With hybrid DFT (HSE06), we obtain for Ag4Cl5Na (space group I4/mmm, tetragonal) (-0.75% uniaxial strain along [001]) a calculated band gap of 2.7 eV.

When Al3GaO6 (alloy, R-3c) is measured, the band gap is 7.88 eV (film, XPS energy-loss onset). Calculations on Al3GaO6 (space group Pc) (+2% uniaxial strain along [010]) with hybrid DFT (HSE06) yield a calculated band gap of 6.2 eV.

With hybrid DFT (HSE06), we obtain for In5P4Sb (space group Cm) (+2% uniaxial strain along [100]) a calculated band gap of 0.6 eV.

With LDA+U, we obtain for Cu3O4Sr (space group Cmmm, orthorhombic) (remark: doubtful) a calculated band gap of 1.0 eV.

With r²SCAN50, we obtain for half-Heusler GeIrNb (+3% uniaxial strain along [111], other dimensions held) a calculated band gap of 3.6 eV.

With revM11, we obtain for K3LiO2 (space group Ibam, orthorhombic) a calculated band gap of 7.7 eV.

With HISS, we obtain for Al6CaPd (space group P4/mmm, tetragonal) (-2.4% biaxial strain in the (001) plane, other dimensions held) a calculated band gap of 0.0 eV.

Calculations on SnSi7 (space group P3m1) (+1.2% biaxial strain in the (0001) plane) with DFT-PBEsol yield a calculated band gap of 0.0 eV.

With SCAN+rVV10, we obtain for S3SeSi4Zr4 (space group I4mm, tetragonal) a calculated band gap of 0.0 eV.

Calculations on Mg2SeTe4Zn3 (space group R3m, rhombohedral) with DFT (LDA) yield a calculated band gap of 1.2 eV.

With HSEsol, we obtain for Mo2S2SeTe (space group Cm, monoclinic) (+1% biaxial strain in the (100) plane) a calculated band gap of 1.0 eV.

With DFT (r2SCAN), we obtain for HgMgS2 (space group R-3m, rhombohedral) (-0.5% biaxial strain in the (0001) plane) a calculated band gap of 1.9 eV.